First-principles data

crystal, space group, case, functional, mean atomic volume [Å3/atom], experimental value
B2AsN, "P-4m2, tetragonal", at 4 GPa, B3PW91, 9.3, -
SrIn2O4 (strontium indate), "Pnma, orthorhombic", +2.4% uniaxial strain along [001], PET-MAD-S 1.6+D3(BJ) (machine-learned potential), 13.3, unstrained SrIn2O4 (Pnma): volume 13.10 Å³/atom (diffraction)
GaAlB2P4, "Amm2, orthorhombic", -3% biaxial strain in the (001) plane, revM06, 14.9, -
MgAgAl4, "C2/m, monoclinic", -, WC, 17.2, -
CdAlSbTe, Cm, -, HSE, 32.0, -
In2Te, "Cmcm, orthorhombic", -2% biaxial strain in the (100) plane, r²SCAN, 30.0, -
ScOBr (scandium oxybromide), "Imma, orthorhombic", -, rVV10, 21.0, "ScOBr (Pmmn): volume 20.36 Å³/atom (293 K, diffraction)"
Y4Ga2Al, "R-3m, rhombohedral", -, GGA-PBEsol, 24.5, -
Ba2ZrPbO6, "Fm-3m, cubic", +0.5% uniaxial strain along [111], WC, 15.1, -
Ba2AuP, "Fm-3m, cubic", -1.5% biaxial strain in the (111) plane, MACE-MPA-0 (machine-learned potential), 30.9, -
Y4RuCu3, "P4/mmm, tetragonal", -, r²SCAN, 20.5, -
ordered ZnS0.25Se0.75, "Cm, monoclinic", -, Stillinger-Weber (force field), 22.1, -
Al2NP, P-4m2, -, PBEsol+D4, 14.4, -
Rb2ZrClI3Br2, "Cm, monoclinic", +3% uniaxial strain along [001], DFT-LDA, 34.5, -
Al5P2As2Sb, "R3m, rhombohedral", -, HSE, 23.1, -
ordered InP0.5As0.5, "P3m1, trigonal", -, HSE, 27.1, -